First-principles data

According to r²SCAN+rVV10, Li₂NiCl₄ (space group Cmmm, No. 65) has a net magnetic moment of 0.3 μB per atom.
According to SevenNet-0 (machine-learned potential), Mg₂ZnO₃ (space group P3̄m1, No. 164) (+3% uniaxial deformation along [0001]) has an energy relative to the unstrained cell of 6.611 meV/atom and a uniaxial stress, positive in tension of 7.380 GPa.
At the DFT (r2SCAN) level, Ti₂Ru₄PtAl₃ (space group R3m, No. 160) (+3% uniaxial deformation along [0001]) shows a volume of 14 Å³ per atom.
Measurements on InN (P63mc) find a volume of 15.39 Å³/atom (diffraction). At the DFT (r2SCAN) level, rock-salt InN shows a volume of 13 Å³ per atom.
At the DFT-PBE level, TiWN (space group P3m1, No. 156) (+1.5% uniaxial deformation along [0001]) shows a mean transverse strain of -0.445 %.
At the DFT-PBE level, Ag9InSn2 (space group P-6m2) (-1.2% biaxial strain in the (11-20) plane) shows a lattice constant a of 3.086 Å, a lattice constant c of 28.47 Å, a density of 9.206 g/cm³, a mean distance to the nearest neighbour of 2.932 Å, a shortest distance from Ag to its first shell of neighbours of 2.889 Å and a longest distance from Ag to its first shell of neighbours of 3.164 Å.
According to MACE-MPA-0 (machine-learned potential), Pt₅NiGe₃Si (space group Amm2, No. 38) (-1% uniaxial deformation along [100]) has a volume of 16 Å³ per atom.
Measurements on LaAlO3 (R-3c) find a band gap of 5.6 eV (perovskite). According to GW (G0W0 from PBE), rhombohedral LaAlO₃ (space group R3̄c, No. 167) has a calculated band gap of 6.0 eV.